Formula & Space group & Case & Method & Remark & Result & measured \\
\hline
B2 ScIr & Pm-3m & - & PBEsol & - & lattice parameter a 3.189 Å & a = 3.206 Å (diffraction) \\
clean (0001) facet of Ru & - & (cyclopentadienyl)tris(dimethylamido)hafnium adsorbed on a full inhibitor layer of butanethiol (bound by BuSH → C4H9S* + ½ H2; 5.7 per nm²), less one molecule per cell,, 1.57 nm² cell & r2SCAN+rVV10 & - & minimum distance between hydrogen atoms of the molecule and hydrogen atoms of the inhibitors 2.18 Å; precursor Hf height above the top non-hydrogen atom of the undisturbed layer 2.5 Å; net Bader charge on the adsorbed molecule 0.02 e & - \\
β-Si3N4(10-10) (clean surface) & - & etch step CH3Cl(g) → CH3 (on 1 N) + Cl (on 1 Si), with the surface's N-Si parted (CH3Cl breaking its C-Cl bond), 1.32 nm² cell & transition-state theory on HSE06-D3(BJ)//r2SCAN+rVV10 & not checked against measurements & log10 of the rate of passage through the TS in s⁻¹ per free site from the gas-phase reactant at 1 Torr and 600 °C 4.4; log base 10 of the per-second reaction rate constant of the adsorbed species at 25 °C 0.8; log base 10 of the per-second reaction rate constant of the adsorbed species at 250 °C 5.6; log base 10 of the per-second reaction rate constant of the adsorbed species at 600 °C 8.2 & - \\
adsorbed NH on clean anatase-TiO2(101) & - & coverage 0.86 per nm², intact & ωB97M-V//r2SCAN+rVV10 & not checked against measurements; a bond of the surface opens & binding energy to the surface (negative if bound) -1.80 eV & - \\
amorphous In-Ga-Zn oxide (In:Ga:Zn = 3:1:2) & - & O atom (bonded to 2 Ga and 1 Zn; 3.19 Å from the defect) at an O vacancy (charge 0; the missing O was bonded to 2 In and 2 Zn; nearest metals Zn at 1.7 Å, In at 2.0 Å, Zn at 2.3 Å, In at 2.5 Å and In at 3.2 Å) & LAK on r2SCAN geometries & such values missed their lab check; a learned potential made the glass; it may ionize in a larger cell & ¹⁷O quadrupolar coupling constant C_Q 5.02 MHz & - \\
hydroxylated monoclinic HfO2(-111) surface (2.3 terminal OH/nm², 2.3 bridging OH/nm²) & - & F atom (bonded to C, and to Hf of the surface; one of 2 alike) of intact adsorbed octafluorocyclobutane, coverage 0.76 per nm² & r2SCAN on r2SCAN+rVV10 geometries & - & initial-state Bader charge of F (no core hole) -0.67 e; final-state Bader charge of F, including the core-hole charge 0.04 e; Bader electrons gained by the adsorbate upon core-hole creation (overestimates the charge transfer) 0.08; spread of the F 1s initial-state shifts across like atoms (highest minus lowest) 0.15 eV & - \\
[BOF2(OH)]²⁻ anion in water & - & tetrahedral, singlet & B3LYP-D4/C-PCM with no outer waters & - & O-H bond distance (most positive H) 0.967 Å; zero-point vibrational energy (ZPVE) 63.4 kJ mol⁻¹; number of atoms directly bonded to the boron atom 4 & - \\
V_O in a-Ga2O3 & - & 180-atom sample no. 7 & DD-PBE0 + transition-state theory with r2SCAN prefactors & a learned potential made the glass; not checked against measurements; corrected for the glass's own relaxation & effective activation energy of defect diffusion, charge state +2, 100 to 400 °C 1.69 eV; log10 of the pre-exponential factor of the diffusion coefficient in cm²/s, q = +2, from 100 to 400 °C -0.7 & - \\
amorphous SiO2 film surface with an areal OH density of 4.1/nm² & - & reaction O-[C3H9Si]* + AlMe2(OiPr) → O-AlMe(OiPr)* + [C3H9Si]Me (AlMe2(OiPr) = isopropoxodimethylaluminium) at a full inhibitor layer of (dimethylamino)trimethylsilane (bound by SiMe3(NMe2) + H* → SiC3H9* + C2H7N; 2.8 per nm²), less one molecule per cell,, 1.45 nm² cell & rev-vdW-DF2//r2SCAN+rVV10 & not checked against measurements; one patch of a glass that a learned potential made; the slab has a lower form & apparent activation energy relative to the separated reactants 0.78 eV; activation energy from the adsorbed state 1.69 eV; reaction energy to the adsorbed products, relative to the separated reactants -1.12 eV; reaction energy including product desorption, relative to the separated reactants -1.18 eV & - \\
sixth transition state in the aqueous cleavage of the Si-N bond of SiF3-N(SiH3)2 (a cluster model of silicon nitride) by water (helped by HF) & - & 3 further explicit waters, etchant at 1 mol/L, associative path; at this point: Si-N breaks & B3LYP-D4/C-PCM & - & distance between the central Si and the leaving N 2.338 Å; imaginary frequency magnitude 178 1/cm & - \\
a 3-layer stack of BN in Ab Bc Ca stacking & - & sites lettered from the bottom, anions in capitals & LDA & not checked against measurements; the LDA lacks long-range dispersion & layer-layer binding energy per vdW interface 10.30 meV Å⁻² & - \\
one Ru atom on free-standing pristine graphene, at 4% biaxial tension & - & - & HSE06+rVV10 on r2SCAN+rVV10 geometries & not checked against measurements; assumes that the spin changes freely & through-sheet diffusion barrier from where the atom lands 6.68 eV & - \\
Si2N2O glass & - & reaction Si-O + H2 → Si-H + H-O of one molecule with one Si-O bond, at the bond with the lowest transition state found & r2SCAN on r2SCAN+rVV10 geometries & barely checked against measurements; a learned potential made the glass; probably about 0.2 eV too low, to judge by coupled cluster on molecules; the attacked bond doesn't fully break & energy barrier relative to the most stable pre-reaction complex at the bond 1.69 eV & - \\
isolated neutral Li–Si atom pair & - & lowest electronic state found, relative to the separate atoms & scalar-relativistic PBE0 & not checked against measurements & E_int at R = 0.25 Å 697.0 eV; E_int at R = 0.3 Å 500.0 eV; E_int at R = 0.35 Å 370.4 eV; E_int at R = 0.4 Å 276.4 eV; E_int at R = 0.45 Å 207.0 eV; E_int at R = 0.5 Å 156.0 eV & - \\
SiH/TiSi(210) (Si termination, lattice parameters b < c < a) & - & - & rev-vdW-DF2 & - & shortest Si-Si bond length at the adsorbate/surface interface 2.46 Å; d(Si_ads–Ti_surf), shortest 2.57 Å; d(H_ads–Ti_surf), shortest 1.98 Å; Si–H bond distance in the adsorbate 1.57 Å & - \\
cyclo[CH2CH2CH2CH2CH2CH2CHCH]* → cyclo[CH2CH2CH2CHCH2CH2CHCH]* + H* on θ-CuAl2(001) with Al termination & - & - & r2SCAN+rVV10//rev-vdW-DF2 & the same calculation in rev-vdW-DF2 missed its lab check & reaction barrier measured from the adsorbed reactant 1.94 eV; transition-state level on the energy profile, with the gas-phase reactant as zero 0.55 eV & - \\